Computed values

cubic K₂SiF₆, [111] axis strained uniaxially by -1.5%
functional: HSEsol
calculated electronic band gap: 9.77 eV
experiment: unstrained K2SiF6 (Fm-3m): optical gap = 9.6 eV (powder, 7.3 K, exciton peak in synchrotron VUV luminescence excitation spectrum)

trigonal Y₂O₂S
functional: PBEsol
calculated electronic band gap: 2.89 eV
experiment: band gap = 4.8 eV

HgCsBr₃ [I4/mcm, tetragonal], at 0.5 GPa
functional: LDA
calculated electronic band gap: 0.00 eV
experiment: HgCsBr3 (trigonal noncentrosymmetric, P32) at ambient pressure: band gap = 3.0 eV (powder, UV-vis diffuse reflectance)

WTi4C5 [R-3m], -2.25% biaxial strain in the (0001) plane, other dimensions held
functional: PBEsol
calculated electronic band gap: 0.00 eV

ordered In₀.₅Ga₀.₅P₀.₇₅Sb₀.₂₅ [Cmm2, orthorhombic]
functional: PBEsol
calculated electronic band gap: 0.00 eV

Fe4CoPd2Ni [R3m]
functional: LDA
calculated electronic band gap: 0.00 eV

chalcopyrite CuInSe2 [I-42d], +0.5% biaxial strain in the (110) plane
functional: PBE
calculated electronic band gap: 0.00 eV
experiment: unstrained CuInSe2 (chalcopyrite, I-42d): band gap = 1.04 eV (300 K)

Ga3AlSb4 [P3m1]
functional: HSE06@PBE
calculated electronic band gap: 0.67 eV

low clinoenstatite MgSiO₃
functional: HSEsol
calculated electronic band gap: 6.61 eV
experiment: MgSiO3 (enstatite, Pbca): band gap = 8.8 eV (300 K, normal-incidence specular reflectance)

ordered Si₀.₅Ge₀.₅ [P-6m2, hexagonal], (10-10) biaxial strain, ε = +0.8%
functional: HSE06
remark: doubtful: the step to a band edge, which was taken from another method's bands, may not hold here
calculated electronic band gap: 0.58 eV
experiment: Si0.5Ge0.5 (alloy, amorphous): optical gap = 1.43 eV (film, hydrogenated a-Si,Ge:H, about 50 at.% Ge, magnetron sputtered, Tauc plot)

HfS₂, 2D sheet
functional: HSEsol
calculated electronic band gap: 1.93 eV

monoclinic NbAlO₄, +2.4% strain along [100], no Poisson relaxation
functional: revPBE
calculated electronic band gap: 3.48 eV

24R-SiC [R3m], at 4 GPa
functional: r²SCAN
calculated electronic band gap: 2.10 eV
experiment: SiC (24R, R3m) at ambient pressure: band gap = 2.73 eV (8 K, exciton energy gap)

ordered AlP₀.₅Sb₀.₅ [P3m1, trigonal], [11-20] axis strained uniaxially by -1%
functional: HSE06@PBE
calculated electronic band gap: 0.89 eV

ordered Mg₀.₅Zn₀.₅O [R-3m, rhombohedral], [0001] axis strained uniaxially by +1.2%
functional: PBE0@PBE
calculated electronic band gap: 4.79 eV
experiment: Mg0.5Zn0.5O (alloy, P63mc): band gap = 4.5 eV (film)

ordered Cd₀.₅Zn₀.₅S [P-4m2, tetragonal], [110] axis strained uniaxially by +1%
functional: HSE06
calculated electronic band gap: 2.35 eV

SnGeO2 [Cm]
functional: HSE06@PBE
calculated electronic band gap: 2.33 eV

YHF₂ [P4/mmm, tetragonal]
functional: GW (G₀W₀@LDA)
calculated electronic band gap: 7.78 eV

NbPI [P-6m2, hexagonal], lattice parameters set to CrPI values
functional: LDA
calculated electronic band gap: 0.00 eV

sinoite (Si₂N₂O), (010) biaxial strain, ε = -1.2%
functional: PBE0@PBE
calculated electronic band gap: 7.47 eV

BiCuSbCl [P3m1, trigonal], at 2 GPa
functional: PBE+D3
calculated electronic band gap: 0.25 eV

ordered Mg₀.₅Zn₀.₅Se [R3m, rhombohedral]
functional: HSE06@PBE
calculated electronic band gap: 2.63 eV

NiFeMn₂ [P2/m, monoclinic]
functional: PBE
remark: doubtful
calculated electronic band gap: 0.00 eV

Sc₃Li₂NaN₃Cl₃ [Cm, monoclinic]
functional: HSE06
calculated electronic band gap: 4.78 eV